First-principles data

In the lab, LiCaAlF6 (P-31c) shows a = 4.996, c = 9.636 Å (diffraction). We ran rev-vdW-DF2 on LiCAF (LiCAF) and found that its unit-cell parameter a is 5.031 Å and its unit-cell edge length c is 9.648 Å.

In experiments on LiSrAlF6 (P-31c), a = 5.084, c = 10.21 Å (LiCaAlF6 type). We ran MS2 on LiSAF (LiSAF) and found that its unit-cell parameter a is 5.068 Å and its unit-cell edge length c is 10.286 Å.

We ran LAK on CsLaP4O12 (P21) and found that its unit-cell parameter a is 7.268 Å, its unit cell dimension b is 9.341 Å, its unit-cell edge length c is 8.853 Å and its angle between the a and c axes is 99.36 degrees.

In experiments on LaRh2 (Fd-3m), a = 7.64 Å (C15 Cu2Mg type). We ran vdW-DF-cx on C15 LaRh2 and found that its unit-cell parameter a is 7.591 Å.

Experimentally, LuIr2 (Fd-3m) has a = 7.46 Å (diffraction). When cubic Laves phase LuIr2 is calculated with AM05, the unit-cell parameter a is 7.418 Å.

In the lab, CsB3O5 (P212121) shows a = 6.213, b = 8.521, c = 9.17 Å (diffraction, on the paper's own axes). When CsB3O5 (P212121) is calculated with LDA, the unit-cell parameter a is 5.593 Å, the unit cell dimension b is 8.252 Å and the unit-cell edge length c is 9.934 Å.

In the lab, SrGe2 (P-3m1) shows a = 4.104, c = 5.165 Å (diffraction). When trigonal strontium digermanide (P-3m1) is calculated with LDA, the unit-cell parameter a is 4.068 Å and the unit-cell edge length c is 4.984 Å.

Experiment gives Ca4Al6WO16 (I-43m) a = 9.29 Å (diffraction). We ran HSE06 on sodalite-type Ca4Al6WO16 (I-43m) and found that its unit-cell parameter a is 9.377 Å.

Measurements on BaFeF4 (Cmc21) find a = 4.24 Å (on the paper's own axes). When orthorhombic BaFeF4 (Cmc21) is calculated with HSE06, the unit-cell parameter a is 4.269 Å, the unit cell dimension b is 15.071 Å and the unit-cell edge length c is 5.802 Å.

Measurements on ScRh3 (Pm-3m) find a = 3.903 Å (polycrystal). We ran optB88-vdW on L12 ScRh3 and found that its unit-cell parameter a is 3.920 Å.

Measurements on AgInO2 (R-3m) find a = 3.277, c = 18.887 Å (3-layer polytype, powder XRD). When 3R-silver indium oxide is calculated with optB86b-vdW, the unit-cell parameter a is 3.298 Å and the unit-cell edge length c is 18.990 Å.

When NiTa2O6 (P42/mnm) is measured, a = 4.71, c = 9.12 Å (tetragonal, FeTa2O6 type). We ran r2SCAN+D3 on trirutile-type nickel tantalate and found that its unit-cell parameter a is 4.715 Å and its unit-cell edge length c is 9.073 Å.